Computed values

CaAt2 (space group No. 164), +1% biaxial strain in the (0001) plane; MS1; mean electron effective mass 0.23 m_e
ordered PbSe0.8Te0.2 (space group No. 87); PBEsol; bulk modulus 51 GPa
Co2MnGa (space group No. 123), started as P4/mmm (form 1); r²SCAN+SOC; net magnetic moment 1.28 μB/atom; vs experimental value: Co2MnGa (cubic Heusler, Fm-3m): saturation moment per atom 1.01 μB
VCrPt6 (space group No. 123), -0.75% biaxial strain in the (001) plane; PBEsol+DMFT; largest lasting moment of a d shell in the paramagnet 3.879 μB; largest instantaneous moment of a d shell 4.041 μB
MnNi5Ga6 (space group No. 71), +2% biaxial strain in the (001) plane; SOGGA (remark: not the ground state); density of states within about 0.4 eV of the Fermi level 0.573 states/eV per atom; spin polarisation near the Fermi level -7.03 %; largest spin moment on one atom 2.170 μB
CsLaTi2O6 (space group No. 123); r²SCAN; formation energy -3.25 eV/atom
α-cristobalite GeO2, +3.6% shear strain between [100] and [001]; DD-PBE0; computed band gap 7.45 eV; vs experimental value: unstrained GeO2 (rutile, P42/mnm): band gap 4.6 eV
C10H24Cu2N4O8 (space group No. 2); HSE06+D3(BJ) (remark: not the ground state; doubtful); hole mass (harmonic mean over directions) 2.902 m_e
Au2Ga2S3Te (space group C2); HSE06; volume 23.7 Å³/atom
La4N2O3 (space group No. 12); r²SCAN; mean electron effective mass 1.02 m_e
C28H12F4N4O2S2 (space group No. 2), at 3 GPa; rVV10; volume 9.7 Å³/atom; vs experimental value: C28H12F4N4O2S2 (P-1) at ambient pressure: volume 11.58 Å³/atom (298 K, diffraction)
Mg2C (space group Fm-3m), -1.5% biaxial strain in the (001) plane; optB88-vdW; hole mass (harmonic mean over directions) 0.664 m_e
ordered Nb0.5Ta1.5C (space group No. 12), +3% biaxial strain in the (001) plane; revTPSS; density of states within about 0.4 eV of the Fermi level 0.311 states/eV per atom
wolframite InTaO4, +2% biaxial strain in the (010) plane, other dimensions held; PBEsol; median energy of the optical transitions 6.802 eV; energy relative to the unstrained cell 11.57 meV/atom; mean in-plane stress, positive in tension 7.812 GPa
Sr2Au3AlSi4 (space group No. 115); r²SCAN; volume 19.8 Å³/atom
Sr2Pt4AgSb3 (space group No. 115), -3% uniaxial strain along [001]; OFR2 (remark: doubtful); density of states within about 0.2 eV of the Fermi level 0.368 states/eV per atom
In2B4P3Sb3 (space group No. 156); PBEsol; formation energy 0.16 eV/atom
H4MnSb3NS6 (space group No. 146); PET-OMat-S (machine-learned potential); lowest optical phonon at the zone centre (negative if imaginary) 53.43 cm⁻¹
YGaB2O6 (space group No. 148); SevenNet-0 (machine-learned potential); volume 10.5 Å³/atom
Au3Cd (space group No. 139), +2% uniaxial strain along [110]; LDA; density of states within about 0.2 eV of the Fermi level 0.297 states/eV per atom; mean Fermi velocity 12.86 10⁵ m/s; energy relative to the unstrained cell 1.655 meV/atom; uniaxial stress, positive in tension 1.365 GPa
MgGa6Al (space group No. 123); r²SCAN+rVV10; computed band gap 0.00 eV
Mg2Si3 (space group Pnnm); TPSS (remark: doubtful); density of states within about 0.2 eV of the Fermi level 0.452 states/eV per atom
Hf4Se5S3 (space group Pm); vdW-DF2; bulk modulus 29 GPa
Cs3ReO4 (space group I-42m); HSE06+BSE; binding energy of the lowest direct exciton 2.310 eV
SrCu2O3 (space group No. 59), at 20 GPa; r²SCAN; density of states within about 0.4 eV of the Fermi level 0.284 states/eV per atom
KIrAu3C6N6 (space group No. 149); HSE06 (remark: doubtful: it includes the strain energy of another functional's geometry); formation energy 0.24 eV/atom
Mg4PtCu3 (space group No. 123); LDA; computed band gap 0.00 eV
Ca2Ni6SnC (space group No. 166), +2.4% biaxial strain in the (0001) plane, other dimensions held; r²SCAN; energy relative to the unstrained cell 12.67 meV/atom; mean in-plane stress, positive in tension 5.277 GPa
CaCuZnGe2 (space group No. 119); optB88-vdW; volume 18.5 Å³/atom
Hf2TaRu (space group P4/mmm); rSCAN; volume 18.3 Å³/atom
Pt2Ge3Si (space group Aem2); MS-B86bl; density of states within about 0.4 eV of the Fermi level 0.287 states/eV per atom
SrAuSn2 (space group No. 63); MS-PBEl (remark: doubtful: it includes the strain energy of another functional's geometry); formation energy -0.64 eV/atom